compound, symmetry, experimental value, theory, result
Ra2ZnMoO6, #225, -, HSE06 hybrid DFT, calculated least direct gap 3.66 eV
Cs3YAs2, #72, -, HSE06 hybrid DFT, calculated least direct gap 1.35 eV
Cs2CF6, P-4, -, HSE06 hybrid DFT, calculated least direct gap 6.39 eV
RbLiWO4, #82, -, HSE06 hybrid DFT, calculated least direct gap 6.50 eV
Cs4Li3F7, C2/c, -, r2SCAN meta-GGA, calculated least direct gap 5.85 eV
Ra2CuO2I, #166, -, HSE06 hybrid DFT, calculated least direct gap 3.58 eV
MgBe2N2, #166, -, HSE06+D3, calculated least direct gap 3.47 eV; density 2.65 g/cm³
Rb2Sn2O3, #4, -, r²SCAN+rVV10, calculated least direct gap 2.91 eV
BaCI, P21/c, -, HSE06 hybrid DFT, calculated least direct gap 3.60 eV
delafossite CuGaO2, #166, "CuGaO2 (Pna21): band gap 1.47 eV (powder, diffuse reflectance absorption edge)", HSE06 hybrid DFT, calculated least direct gap 3.88 eV
ZrSn2O6, #136, -, HSE06 hybrid DFT, calculated least direct gap 4.26 eV
BiMgAsTe4, C2/m, -, r²SCAN+rVV10, calculated least direct gap 0.76 eV